NaZrPO5 (space group C2/c), +3.6% biaxial strain in the (001) plane by mBJ → strong optical absorption onset E_onset at 10 μm⁻¹ 5.404 eV, optical reflectance for 589 nm light 6.452 %, real part of the complex refractive index at 589 nm 1.681, absorption index k at 589 nm 0.000, real part of the complex refractive index at 193 nm 1.649
MgTa2O6 (space group C2/m), on the lattice of MgV2O6 by GGA-PBEsol → strong optical absorption onset E_onset at 10 μm⁻¹ 4.798 eV, optical reflectance for 589 nm light 12.90 %, real part of the complex refractive index at 589 nm 2.121, absorption index k at 589 nm 0.000, real part of the complex refractive index at 193 nm 2.451, absorption index k at 193 nm 1.118 [experimental value: unstrained MgTa2O6 (P42/mnm): refractive index 2.18 (along c, direct focusing in a polarizing microscope)]
Mn3WO6 (space group R-3) by optB88-vdW+U (remark: not the ground state) → strong optical absorption onset E_onset at 10 μm⁻¹ 2.037 eV, optical reflectance for 589 nm light 26.04 %, real part of the complex refractive index at 589 nm 2.948, absorption index k at 589 nm 0.597, real part of the complex refractive index at 193 nm 2.125, absorption index k at 193 nm 0.835
Al2Zn3S5Se (space group R3), biaxially strained by +1% in the (0001) plane by r²SCAN → strong optical absorption onset E_onset at 10 μm⁻¹ 4.059 eV, optical reflectance for 589 nm light 17.33 %, real part of the complex refractive index at 589 nm 2.426, absorption index k at 589 nm 0.000, real part of the complex refractive index at 193 nm 2.499, absorption index k at 193 nm 1.690
TlIF6 (space group R-3m), on the lattice of CsIF6 by r²SCAN → strong optical absorption onset E_onset at 10 μm⁻¹ 4.112 eV, optical reflectance for 589 nm light 7.688 %, real part of the complex refractive index at 589 nm 1.767, absorption index k at 589 nm 0.000, real part of the complex refractive index at 193 nm 1.917, absorption index k at 193 nm 0.211
Cd5Zn3Se4Te4 (space group Cm) by HSE12 → strong optical absorption onset E_onset at 10 μm⁻¹ 3.305 eV, optical reflectance for 589 nm light 21.15 %, real part of the complex refractive index at 589 nm 2.696, absorption index k at 589 nm 0.128, real part of the complex refractive index at 193 nm 2.532, absorption index k at 193 nm 1.863
Sn2BaO3 (space group C2/c), at 2 GPa by evGW0@PBEsol → strong optical absorption onset E_onset at 10 μm⁻¹ 2.686 eV, optical reflectance for 589 nm light 18.88 %, real part of the complex refractive index at 589 nm 2.537, absorption index k at 589 nm 0.000, real part of the complex refractive index at 193 nm 1.886, absorption index k at 193 nm 1.052
orthorhombic ZrCaO3 (space group Pnma) by GGA-PBEsol → strong optical absorption onset E_onset at 10 μm⁻¹ 4.393 eV, optical reflectance for 589 nm light 15.03 %, real part of the complex refractive index at 589 nm 2.267, absorption index k at 589 nm 0.000, real part of the complex refractive index at 193 nm 2.112, absorption index k at 193 nm 1.543 [experimental value: refractive index 2.06 (orthorhombic perovskite, at 589 nm, greatest principal value)]
Pb4GeS5 (space group I4), biaxially strained by -1.6% in the (001) plane by r²SCAN → strong optical absorption onset E_onset at 10 μm⁻¹ 1.687 eV, optical reflectance for 589 nm light 44.50 %, real part of the complex refractive index at 589 nm 4.764, absorption index k at 589 nm 1.052, real part of the complex refractive index at 193 nm 1.064, absorption index k at 193 nm 1.850
Y2Ga4ScAlN8 (space group Amm2) by revTPSS → strong optical absorption onset E_onset at 10 μm⁻¹ 3.080 eV, optical reflectance for 589 nm light 24.12 %, real part of the complex refractive index at 589 nm 2.928, absorption index k at 589 nm 0.087, real part of the complex refractive index at 193 nm 2.041, absorption index k at 193 nm 1.934
akimotoite (MgSiO3) (space group R-3), biaxially strained by +3% in the (11-20) plane by r²SCAN → strong optical absorption onset E_onset at 10 μm⁻¹ 7.446 eV, optical reflectance for 589 nm light 7.006 %, real part of the complex refractive index at 589 nm 1.720, absorption index k at 589 nm 0.000, real part of the complex refractive index at 193 nm 1.946, absorption index k at 193 nm 0.002 [experimental value: unstrained MgSiO3 (enstatite (orthorhombic)): refractive index 1.65 (at 589 nm, single value)]
Ge (space group P4_32_12), +3% equibiaxial strain in (100), other strain components zero by r²SCAN → strong optical absorption onset E_onset at 10 μm⁻¹ 1.249 eV, optical reflectance for 589 nm light 58.92 %, real part of the complex refractive index at 589 nm 5.698, absorption index k at 589 nm 3.259, real part of the complex refractive index at 193 nm 0.887, absorption index k at 193 nm 2.422 [experimental value: unstrained Ge (diamond, Fd-3m): refractive index 3.99]
Zn3MgCsAs3 (space group Pmm2) by HSE → strong optical absorption onset E_onset at 10 μm⁻¹ 2.670 eV, optical reflectance for 589 nm light 30.87 %, real part of the complex refractive index at 589 nm 3.496, absorption index k at 589 nm 0.113, real part of the complex refractive index at 193 nm 1.210, absorption index k at 193 nm 2.420
TiCoCl6 (space group R-3) by PBE0 → strong optical absorption onset E_onset at 10 μm⁻¹ 3.958 eV, optical reflectance for 589 nm light 13.96 %, real part of the complex refractive index at 589 nm 2.193, absorption index k at 589 nm 0.000, real part of the complex refractive index at 193 nm 1.584, absorption index k at 193 nm 1.166
B2PN (space group Amm2) by HSE12s → strong optical absorption onset E_onset at 10 μm⁻¹ 2.404 eV, optical reflectance for 589 nm light 26.39 %, real part of the complex refractive index at 589 nm 3.097, absorption index k at 589 nm 0.204, real part of the complex refractive index at 193 nm 1.910, absorption index k at 193 nm 0.709
AgCNSe (space group Pnnm) by r²SCAN → strong optical absorption onset E_onset at 10 μm⁻¹ 3.632 eV, optical reflectance for 589 nm light 14.24 %, real part of the complex refractive index at 589 nm 2.212, absorption index k at 589 nm 0.000, real part of the complex refractive index at 193 nm 1.703, absorption index k at 193 nm 0.869